| formula | symmetry | system | lab value | method | remark | calculated electronic band gap [eV] |
|---|---|---|---|---|---|---|
| CCuS2Ta2 | P3m1, No. 156 | - | - | HSE06 | - | 0.00 |
| TiAu2 | I4/mmm | -1.2% biaxial strain in the (100) plane | - | PBEsol | - | 0.00 |
| Cd2KRbSb2 | P-3m1, No. 164 | - | - | r2SCAN | - | 0.47 |
| AgInMgTe3 | Cm, No. 8 | - | - | HSE06 | - | 1.21 |
| Ta5W | C2/m, No. 12 | - | - | HSE12s | - | 0.00 |
| BKS4Si | I-4, No. 82 | - | - | HSE06 | - | 4.58 |
| V6AlSn | Pm-3 | - | - | OFR2 | - | 0.00 |
| TiGaN2 | R3m | - | - | HSE06 | - | 0.00 |
| Al2As5Bi2In5 | R3m, No. 160 | - | - | PBEsol | - | 0.00 |
| Al3Cu4Ga | P4/mmm, No. 123 | - | - | HSE06 | - | 0.00 |
| AgCuBi | F-43m | - | - | WC | - | 0.00 |
| BaCuZnIn | R3m | on the lattice of BaPtZnIn | - | HSE06 | - | 0.00 |
| monoclinic wolframite-type cupric tungstate | - | (010) plane strained biaxially by +3% | unstrained CuWO4 (triclinic, wolframite-related, P-1): band gap 2.3 eV (300 K, optical absorption) | PBEsol | not the ground state | 0.00 |
| BrCs2IK2O | I4mm, No. 107 | at the lattice parameters of Cs2Rb2OIBr | - | DSH | - | 4.59 |
| PbSe5Sr4 | I4/m, No. 87 | - | - | HSE06 | - | 2.73 |
| indium monoantimonide-I | - | - | band gap 0.18 eV (cubic, 300 K) | HISS | - | 0.54 |
| Ge2NbSi2Ti | F222, No. 22 | - | - | HSE06 | - | 0.00 |
| BaLa2HfO6 | R3 | on the lattice of SrLa2HfO6 | - | RS-DDH | - | 6.16 |
| AgAsCl6Rb | C2, No. 5 | at the lattice parameters of KAgAsCl6 | - | LDA | - | 0.00 |
| CuIn2SbSe2 | I-4m2, No. 119 | - | - | HISS | - | 0.65 |
| Cd2MgO5Zn2 | R3m, No. 160 | (10-10) plane strained biaxially by -1% | - | AM05 | - | 0.34 |
| Ba2O6SbSc | Fm-3m, No. 225 | (001) plane strained biaxially by +2.25%, remaining dimensions unchanged | unstrained Ba2O6SbSc (Fm-3m): band gap 4.2 eV (powder, diffuse reflectance) | HSE06 | - | 4.86 |
| CdZnSSe | R3m | -3% uniaxial strain along [0001] | Cd0.5Zn0.5S0.5Se0.5 (wurtzite, P63mc): band gap 2.43 eV (film, 300 K, optical transmission) | r2SCAN | - | 1.22 |
| MoNb2Si6 | C222, No. 21 | - | - | r2SCAN | - | 0.00 |